First-principles data

C₄H₄N₂OS in #14 by r2SCAN+rVV10 → atomic volume 10.5 A^3/atom [experimental value: volume 10.84 Å³/atom (100 K, diffraction)]